DFT-PBEsol run on GdScO3 (Pnma) finished: net magnetic moment = 1.40 μB/atom
DFT-PBE run on LiPSe2 (P4/mmm) finished: lowest optical phonon at the zone centre (negative if imaginary) = -354.8 cm⁻¹
DFT-PBE run on YGa2N3 (P-3m1), lattice fixed to that of YSc2N3 finished: lowest optical phonon at the zone centre (negative if imaginary) = -252.2 cm⁻¹
GFN1-xTB (tight binding) run on NbMoSSe3 (P3m1) finished: density of states within about 0.2 eV of the Fermi level = 0.779 states/eV per atom
DFT (r2SCAN) run on MgAuGa (P-62m) finished: volume = 17.4 Å³/atom; vs lab value: volume 17.62 Å³/atom (296 K, diffraction)
DFT-PBE run on TiCr2Ge6 (C222), -1.5% biaxial strain in the (001) plane (remark: doubtful) finished: density of states within about 0.2 eV of the Fermi level = 0.343 states/eV per atom, spin polarisation near the Fermi level = -24.06 %
DFT (r2SCAN) run on Mg3Zn3Al4N8 (C2), -3% uniaxial strain along [010] finished: energy relative to the unstrained cell = 6.682 meV/atom, uniaxial stress, positive in tension = -6.366 GPa
DFT-PBE run on MnPtNi2 (Pmm2), (010) in-plane biaxial strain of -0.8% finished: longest distance from Pt to its first shell of neighbours = 2.741 Å, strain normal to the (010) plane = 0.860 %
DFT-PBEsol run on CoPtNi (P3m1) finished: volume = 12.3 Å³/atom
rSCAN run on Ta3NiSi4 (Pm) finished: density of states within about 0.2 eV of the Fermi level = 0.410 states/eV per atom
DFT-PBE run on WReTe4, two-dimensional structure finished: work function = 4.38 eV
PET-OMAD-S+D3(BJ) (machine-learned potential) run on WMoS4 (Pm), +1% biaxial strain in the (001) plane finished: volume = 16.6 Å³/atom
DFT (r2SCAN) run on Li2NiGaF7 (Ima2) finished: largest spin moment on one atom = 1.760 μB
DFT-PBE run on ordered TaSi0.5Ge0.5 (Pmmm), under 3 GPa finished: volume = 16.2 Å³/atom
DFT-PBE run on Cr2HfZrN4 (Cmmm), -4.5% biaxial strain in the (001) plane, other dimensions held finished: density of states within about 0.2 eV of the Fermi level = 0.310 states/eV per atom, spin polarisation near the Fermi level = -2.10 %, largest spin moment on one atom = 2.475 μB, energy relative to the unstrained cell = 89.40 meV/atom, mean in-plane stress, positive in tension = -32.75 GPa
DFT (LDA) run on wurtzite AlAs (P63mc) finished: formation energy = -0.46 eV/atom; vs lab value: AlAs (zincblende, F-43m): formation enthalpy -116.3 kJ/mol (300 K)
DFT-PBEsol run on rosiaite (lead metaantimonate) finished: calculated band gap = 1.92 eV; vs lab value: optical gap 3.54 eV (taking the edge as indirect, at an unstated temperature, by diffuse reflectance, on a powder)
DFT-PBE run on BaPbRu2O6 (I-42m) finished: density of states within about 0.2 eV of the Fermi level = 0.444 states/eV per atom, spin polarisation near the Fermi level = -24.53 %, largest spin moment on one atom = 1.290 μB
PBE0 run on Ge3Si11 (R3m) finished: calculated smallest direct gap = 2.437 eV
DFT-PBEsol run on BaLiTeF (P4/nmm), (110) in-plane biaxial strain of -1.6% finished: lattice constant a = 4.462 Å, lattice constant c = 9.462 Å, density = 5.130 g/cm³, mean distance to the nearest neighbour = 2.697 Å, shortest distance from Ba to its first shell of neighbours = 2.638 Å, longest distance from Ba to its first shell of neighbours = 2.638 Å
HSE06@PBE run on Tl2ZnBr4 (P21) finished: calculated band gap = 4.34 eV
GW (G₀W₀@PBEsol) run on wurtzite beryllium oxide (P63mc) finished: calculated band gap = 10.14 eV; vs lab value: band gap 10.59 eV (ground-state structure, not zinc-blende; at Γ)
GFN1-xTB (tight binding) run on InGaAl4P6 (C222), +1.5% uniaxial strain along [010], other dimensions held finished: energy relative to the unstrained cell = 1.556 meV/atom, uniaxial stress, positive in tension = 1.465 GPa
PBE+D3(BJ) run on beta-ReCl4 (P2/c), +1% uniaxial strain along [001] finished: longest distance from Cl to its first shell of neighbours = 2.463 Å, mean transverse strain = -0.184 %
PET-OMat-S (machine-learned potential) run on ordered Sn0.5Ge0.25Si0.25 (Pm) finished: volume = 28.9 Å³/atom
DFT-PBE run on Sn2BiTaO6 (Pmm2) (remark: doubtful) finished: hole mass (harmonic mean over directions) = 0.831 m_e
DFT (LDA) run on BaSnO2 (P4mm) finished: shear modulus (Hill average) = 33.87 GPa, Young's modulus (Hill average) = 87.51 GPa, elastic constant C11 = 122.3 GPa, elastic constant C12 = 89.92 GPa, elastic constant C13 = 58.86 GPa
DFT (r2SCAN) run on InNi2Sb (P-6m2) finished: calculated band gap = 0.00 eV
DFT (r2SCAN) run on K2IBr (P4/mmm) finished: volume = 40.3 Å³/atom
DFT-PBEsol run on NbWV2O8 (P2/m) finished: net magnetic moment = 0.34 μB/atom
SevenNet-l3i5 (machine-learned potential) run on Sr2PbSnO6 (P4/mmm) finished: elastic constant C44 = 29.47 GPa, Poisson's ratio (Hill average) = 0.308, longitudinal speed of sound in a polycrystal = 5.327 km/s, transverse speed of sound in a polycrystal = 2.806 km/s, elastic Debye temperature = 379.8 K
r2SCAN+D3(BJ) run on In3PAsSb (Cm) finished: calculated smallest direct gap = 0.180 eV